Formula; Space group; System; experiment; Method; Remark; Result
wurtzite gallium(III) arsenide; -; -; "GaAs (F-43m): Poisson's ratio = 0.24, longitudinal speed of sound = 5.15 km/s, transverse speed of sound = 3.35 km/s (single crystal, 300 K, piezoelectrically active shear mode); GaAs (cubic, F-43m): Knoop hardness = 750 kgf/mm² (298 K)"; AM05; -; "C33 148.3 GPa; C44 34.71 GPa; Poisson's ratio (Voigt–Reuss–Hill average) 0.237; empirical Vickers hardness estimate 6.363 GPa; vL (polycrystal) 4.872 km s⁻¹; polycrystalline shear wave velocity 2.859 km s⁻¹"
IrCo3; Cmmm; +1.5% biaxial strain in the (001) plane; -; SevenNet-l3i5 (machine-learned potential); -; "elastic strain energy 7.722 meV per atom; mean in-plane normal stress in the tension-positive convention 6.867 GPa"
TiGaO₃; R3c, rhombohedral; -; -; DFT (LDA); -; formation energy from the elements -2.65 eV per atom
cobalt monosilicide; Fm3̄m, cubic; -; -; RPBE; -; "density of electronic states g(E) within roughly 0.2 eV on either side of the Fermi level 0.756 states/eV per atom; average Fermi velocity 4.284 10⁵ m/s"
H; Cmmm; -; H2 (P63/mmc): band gap = 14.5 eV (vacuum-ultraviolet absorption); PBE0; -; computed E_gap 10.65 eV
fluorite cadmium(II) fluoride; Fm3̄m, cubic; biaxially strained by +2.4% in the (111) plane, cell otherwise fixed; -; DFT-PBE; -; "elastic strain energy 7.836 meV per atom; mean in-plane normal stress in the tension-positive convention 4.147 GPa"
manganese disulfide; Pa3̄, cubic; ferromagnetic configuration; -; DFT (LDA); -; computed E_gap 0.00 eV
In₅PAs₄; R3m, rhombohedral; -; -; HSEsol; -; computed E_gap 0.41 eV
In2Ga3Sb5; I-4m2; +0.8% biaxial strain in the (001) plane; -; DFT-PBEsol; -; "cell parameter a 4.470 Å; c-axis lattice parameter 31.09 Å; density 5.600 g/cm3; average nearest-neighbor distance ⟨dNN⟩ 2.710 Å; minimum first-shell distance around Sb 2.672 Å; first-shell Sb bond distance (max.) 2.798 Å"
W4MnFeB4; P4/m; -; -; SevenNet-l3i5 (machine-learned potential); -; formation energy from the elements -0.41 eV per atom
Na3BS3; C2/c; +3% shear strain between [001] and [010]; -; DFT-PBEsol; -; "average nearest-neighbor distance ⟨dNN⟩ 2.242 Å; minimum first-shell distance around S 1.831 Å; first-shell S bond distance (max.) 1.854 Å"
GaAl₂N₃; C222, orthorhombic; under an applied pressure of 7.5 GPa; -; DFT-r2SCAN; -; "cell parameter a 4.366 Å; cell length b 13.10 Å; c-axis lattice parameter 4.358 Å; density 4.417 g/cm3; average nearest-neighbor distance ⟨dNN⟩ 1.878 Å; minimum first-shell distance around Ga 1.929 Å"
Ca2CuVF10; P-1; -; -; PBE+U; -; formation energy from the elements -3.31 eV per atom
NiAg; P6̄m2, hexagonal; -; -; DFT-PBEsol; doubtful; magnetic moment 0.13 μB per atom
CuAu-ordered Ga2AsSb; P-4m2; +4.5% uniaxial strain along [001], other dimensions held; unstrained GaAs0.5Sb0.5 (alloy, F-43m): band gap = 0.81 eV; DFT (LDA); -; computed E_gap 0.00 eV
Ti3P-type Ta₃Si; -; -; -; DFT-PBEsol; -; density of electronic states g(E) within roughly 0.4 eV on either side of the Fermi level 0.590 states/eV per atom
YGa2AlAs4; Pm; -; -; DFT (LDA); -; average volume per atom 24.6 A^3/atom
SrNi₂Nb₂O₉; Aea2, orthorhombic; -; -; DFT-r2SCAN; -; max. atomic spin moment ms 1.930 Bohr magnetons
Fe2Co2Ni; I4mm; -; -; revTPSS; doubtful: it includes the strain energy of another functional's geometry; formation energy from the elements 0.04 eV per atom
MnNiTi₂O₆; R3, rhombohedral; applied [112̄0]–[0001] shear of +3.38%; -; HSEsol; -; max. atomic spin moment ms 4.503 Bohr magnetons
Ru₃CoAl₆; P3m1, trigonal; ε_[11̄00] = -0.5%, uniaxial; -; DFT-PBEsol; -; mean transverse normal strain 0.150 %
WMoS₂Se₂; P6̄m2, hexagonal; biaxially strained by +1% in the (0001) plane, cell otherwise fixed; -; PET-OMAD-S+D3(BJ) (machine-learned potential); -; lowest optical phonon frequency at Γ (imaginary shown as negative) 33.80 cm-1
WMoO₆; P2₁, monoclinic; (001) plane strained biaxially by +1.6%; -; PBE0@PBE; -; computed min. direct gap 3.594 eV
Hg₂Zn₂SeTe₃; Pm, monoclinic; -; -; Stillinger-Weber (force field); -; "GH 18.34 GPa; aggregate Young's modulus Y (VRH) 49.10 GPa"